First-principles data

DFT (PBE) predicts that ordered Si0.75Ge0.25O2 (#5) has a theoretical lowest direct bandgap of 4.835 eV.

WC gives Ru4Rh2CoNiAl8 (#65) a density of states within about 0.4 eV of the Fermi energy of 0.430 states/eV per atom.

DFT (PBE) gives SrMg2N2 (#164) (-1.2% (0001) biaxial strain) a unit-cell edge length a of 3.596 Å, a unit cell dimension c of 6.440 Å, a ρ_calc of 3.782 g/cm³, a mean nearest-neighbour (NN) spacing of 2.272 Å, a minimum first-shell coordination distance d_min of N of 2.153 Å and a longest N bond length in the first coordination shell of 2.269 Å. When unstrained SrMg2N2 (P-3m1) is measured, a = 3.622, c = 6.359 Å.

DFT (PBEsol) predicts that LiZn4PBi2 (#123) (pressurized to 3 GPa) has a relative change in volume ΔV/V_0 of -7.574 %.

DFT-LDA predicts that SrScSn2Si2 (#38) (-1% (001) biaxial strain) has a theoretical bandgap energy of 0.0 eV.

DFT (PBE) gives TaSbO5 (#6) a ρ_calc of 6.427 g/cm³, a mean nearest-neighbour (NN) spacing of 1.938 Å, a unit-cell edge length a of 3.895 Å, a lattice parameter b of 3.863 Å, a unit cell dimension c of 6.817 Å and a conventional unit cell angle β of 105.4 degrees.

AM05 gives wurtzite AlSb a theoretical lowest direct bandgap of 0.978 eV. Measurements on AlSb (F-43m) find a smallest direct gap of 2.22 eV (300 K).

DFT (r2SCAN) predicts that IrRhNiAl3 (#99) has a density of states within about 0.2 eV of the Fermi energy of 0.387 states/eV per atom.

HSE06+D3(BJ) predicts that antifluorite Mg2Pb has a theoretical bandgap energy of 0.2 eV.

PBEsol+U gives Cr3FeO6 (#146) (remark: doubtful) a m_e* of 6.42 m₀.

GW (G0W0 from PBE) predicts that WMo3S8 (Pmm2) has a theoretical lowest direct bandgap of 1.868 eV.

DFT (PBEsol) predicts that Si2GeO6 (#21) has a unit-cell edge length a of 5.143 Å, a lattice parameter b of 9.047 Å, a unit cell dimension c of 5.670 Å, a ρ_calc of 2.830 g/cm³, a mean nearest-neighbour (NN) spacing of 1.630 Å and a minimum first-shell coordination distance d_min of Ge of 1.731 Å.

DFT (PBEsol) predicts that Cd4Fe4CO (Pmmm) has a net magnetic moment μ of 1.1 Bohr magnetons per atom.

DFT (PBEsol) gives In6GaAlN8 (#156) a theoretical bandgap energy of 0.3 eV.

GLLB-SC predicts that CdZnTe2 (Pmn21) (+2% biaxial strain in the (001) plane) has a theoretical lowest direct bandgap of 1.455 eV.

PET-OMat-S (machine-learned potential) gives SrSn2Si2 (#164) a ΔE_f of -0.1 eV atom⁻¹.

MACE-MPA-0 (machine-learned potential) predicts that Cu2MgHfSe4 (#164) (remark: without LO-TO splitting) has a highest optical phonon frequency at Γ of 316 cm^-1.

DFT (PBE) predicts that Tb2Co14Al3 (#166) (remark: 4f levels left out) has a theoretical E_g sampled on the k-grid (possibly larger than the full-zone gap, set to 0 when less than 0.1 eV) of 0.00 eV.

DFT (r2SCAN) predicts that AgScF4 (#166) has a theoretical lowest direct bandgap of 2.945 eV.

optB86b-vdW gives SnPtS4 (#10) a m_e* of 0.53 m₀.

SCAN predicts that Cu2ZnSnS4 (Pmn21) (remark: doubtful: it includes the strain energy of another functional's geometry) has a ΔE_f of -0.6 eV atom⁻¹. Experiment gives Cu2ZnSnS4 (I-4) a formation enthalpy of -467.6 kJ/mol.

DFT (PBE) predicts that ordered In0.8Al0.2Sb (#44) (pressurized to 1.5 GPa) has a theoretical lowest direct bandgap of 0.226 eV.

rev-vdW-DF2 predicts that La2RuAlO6 (#123) (pressurized to 3 GPa) has a density of states within about 0.2 eV of the Fermi energy of 0.347 states/eV per atom, a spin polarisation near the Fermi level of -7.24 % and a largest single-site spin moment (m_max) of 0.210 μ_B.

PBE+D3(BJ) predicts that CdSnO2 (#107) (lattice parameters set to ZnSnO2 values) has a theoretical bandgap energy of 0.9 eV.

PET-MAD-S 1.6 (machine-learned potential) gives InLiO (P4/mmm) (at 2.5 GPa) a volume per atom of 13 A^3/atom.

r2SCAN+D4 gives InGa3TeSe3 (#156) a lowest optical-branch frequency at the BZ center (negative for an imaginary mode) of 16.37 cm^-1.

DFT (PBEsol) predicts that Au5Ag6Sn3 (P3m1) has a volume per atom of 19 A^3/atom.

hybrid DFT (HSE06) predicts that CdZnS2 (P3m1) (+3% biaxial strain in the (0001) plane, other dimensions held) has a theoretical bandgap energy of 2.4 eV.

DFT (r2SCAN) gives a nanosheet of VWMoS6 (lattice parameters set to NbWMoS6 values) a work function Φ of 6.0 eV.

GFN1-xTB (tight binding) gives Al4P2AsSb (#8) a lowest optical-branch frequency at the BZ center (negative for an imaginary mode) of 18.69 cm^-1.

DFT (PBE) predicts that Co2CuAl2 (#139) has a ΔE_f of -0.3 eV atom⁻¹.

DFT (PBEsol) predicts that GeSe (#186) (pressurized to 2 GPa) (remark: doubtful: the gap is so narrow that the bands may be inverted) has an orientationally averaged effective hole mass (harmonic average) of 0.155 m₀.